Computed values

| crystal | space group | system | theory | remark | result | experiment |
|---|---|---|---|---|---|---|
| PbInNH2 | P-6m2 | on the lattice of CaInNH2 | WC | - | calculated VBM–CBM gap 0.00 eV | - |
| tetragonal TiPbO3 | - | - | GW (G0W0@LDA) | - | calculated Eg (direct) 3.943 eV | - |
| ordered Sc0.6Al0.4N | I4/mmm, No. 139 | - | TPSS | doubtful: it includes the strain energy of another functional's geometry | enthalpy of formation -1.60 eV per atom | - |
| Ga5AlN6 | P-6m2, No. 187 | - | PBE+D3(BJ) | - | electron band mass 0.21 m_0 | - |
| nickeline (NiAs) | P63/mmc | - | r2SCAN+rVV10 | - | density of states N(E) averaged over approximately EF ± 0.2 eV 0.475 states/eV per atom; average vF 6.575 10⁵ m/s | - |
| ordered In0.5Ga0.5P0.5Sb0.5 | Pmm2, No. 25 | in the InGaAsSb lattice | PET-OMat-S (machine-learned potential) | - | VRH shear modulus G 27.14 GPa; aggregate Young's modulus Y (VRH) 65.65 GPa | - |
| CrTaN2 | P-6, No. 174 | - | PBEsol | - | density of states N(E) averaged over approximately EF ± 0.4 eV 0.426 states/eV per atom; degree of spin polarisation around EF 61.72 %; largest local spin magnetic moment μ_spin 1.650 μB | - |
| GeSb2Se2Te2 | - | two-dimensional crystal, under an in-plane biaxial strain of +3.6% | r2SCAN | - | calculated Eg (direct) 0.485 eV | - |
| InAlN2 | Cm | +3% uniaxial strain along [100], other dimensions held | LDA | - | calculated VBM–CBM gap 1.23 eV | Al0.5In0.5N (alloy, wurtzite, P63mc): optical gap 2.56 eV (film, sputtered on sapphire, degenerate n-type 10^20-10^21 cm-3, Burstein-Moss shifted) |
| ordered In0.2Ga0.2Al0.6P | Imm2, No. 44 | (010)-plane biaxial strain: +2.4%, cell clamped out of plane | PBEsol | - | mh* (harmonic average over directions) 0.289 m_0; E_strain 14.15 meV atom⁻¹; mean in-plane normal stress in the tension-positive convention 4.283 GPa | - |
| Ti2CH | R-3m, No. 166 | - | r2SCAN | - | density of states N(E) averaged over approximately EF ± 0.2 eV 0.547 states/eV per atom; average vF 3.483 10⁵ m/s | - |
| α-Ga2O3 | - | - | HSE03 | - | calculated VBM–CBM gap 3.84 eV | band gap 5.1 eV (α, corundum) |
| ZrSn2SiGe4 | Cm, No. 8 | ordered, space group Cm, 0% unlike pairs | r2SCAN | - | calculated VBM–CBM gap 0.00 eV | - |
| AlTaN2 | P-3m1, No. 164 | - | MACE-MPA-0 (machine-learned potential) | - | C44 106.3 GPa; νH 0.262; polycrystalline longitudinal sound velocity 6.838 km s⁻¹; transverse elastic wave velocity in the polycrystal 3.884 km s⁻¹; elastic-constant Debye temperature TD 601.1 K | - |
| L12 PtNi3 | - | - | PBEsol | - | magnetic moment 0.61 μB per atom | saturation moment per atom 0.415 μB (Cu3Au type, 0 K, ordered state) |
| B2 RuTi | Pm-3m, No. 221 | (110)-plane biaxial strain: -0.8% | r2SCAN | - | density of states N(E) averaged over approximately EF ± 0.2 eV 0.239 states/eV per atom; average vF 6.791 10⁵ m/s; E_strain 2.323 meV atom⁻¹; mean in-plane normal stress in the tension-positive convention -3.350 GPa | - |
| La2YTi3O9 | P-3m1 | at 2 GPa | vdW-DF | - | calculated VBM–CBM gap 0.00 eV | - |
| NaCuInS3 | Imm2 | - | PBE | - | enthalpy of formation -0.37 eV per atom | - |
| In3AlN4 | Cmmm | - | GW (G0W0@PBE) | - | calculated Eg (direct) 0.831 eV | - |
| Pb2ScTaO6 | Pmm2 | - | rVV10 | - | enthalpy of formation -2.55 eV per atom | - |
| w-BN | - | uniaxial [0001] strain of +3%, laterally clamped | r2SCAN | - | lowest Γ-point phonon frequency excluding acoustic modes (imaginary reported as negative) 479.6 cm⁻¹; mean high-frequency relative permittivity 4.518 | unstrained BN (cubic): electronic permittivity 4.5 (polycrystal, 298 K, hot-pressed compact of crystallites, infrared reflectivity oscillator analysis) |
| ordered Sn0.125Ge0.625Si0.25 | P3m1, No. 156 | ordered, space group P3m1, 40% unlike pairs | PET-MAD-S 1.6 (machine-learned potential) | - | ΔE relative to the P3m1 ordered structure (20% unlike pairs) 0.229 meV atom⁻¹ | - |
| V2Rb3F9 | P63/mmc, No. 194 | - | PBE+U | - | enthalpy of formation -3.19 eV per atom | - |
| MoS3 | - | two-dimensional crystal, under an in-plane biaxial strain of -0.5% | LDA | doubtful: the cell may not be fully relaxed | calculated Eg (direct) 0.841 eV | - |
| ordered In0.75Ga0.25P0.75As0.25 | R3m, No. 160 | (0001)-plane biaxial strain: +2% | PBEsol | doubtful: the gap is so narrow that the bands may be crossed or inverted | calculated Eg (direct) 0.111 eV | - |
| orthorhombic Mo2C | - | - | PBE | - | V/N 12.5 Å³ per atom | - |
| Mn2ZnTe4 | Fd-3m, No. 227 | (110)-plane biaxial strain: +0.8% | PBE | - | V/N 27.3 Å³ per atom | - |
| CoIrMn2 | C2/m, No. 12 | - | r2SCAN | not the ground state | density of states N(E) averaged over approximately EF ± 0.2 eV 1.069 states/eV per atom; average vF 2.596 10⁵ m/s; degree of spin polarisation around EF 20.30 %; largest local spin magnetic moment μ_spin 2.832 μB | - |
| BaH2 | Fm-3m | - | r2SCAN | without LO-TO splitting | ω_max(Γ) 770 cm⁻¹ | - |
| ZrNCl | - | two-dimensional crystal, under an in-plane biaxial strain of +2.4% | LDA (VWN) | - | calculated VBM–CBM gap 1.56 eV | - |
| B1-MoN | Fm-3m | - | PET-MAD-S 1.6 (machine-learned potential) | - | V/N 10.1 Å³ per atom | MoN (P63mc): volume 10.01 Å³/atom (diffraction) |
| zinc-blende ZnTe | - | - | PBE | - | νH 0.283; polycrystalline longitudinal sound velocity 3.695 km s⁻¹; transverse elastic wave velocity in the polycrystal 2.034 km s⁻¹; elastic-constant Debye temperature TD 217.4 K | Poisson's ratio 0.31, longitudinal speed of sound 3.8 km/s (298 K), Debye temperature 225 K (from low-temperature elastic constants, on a single crystal) |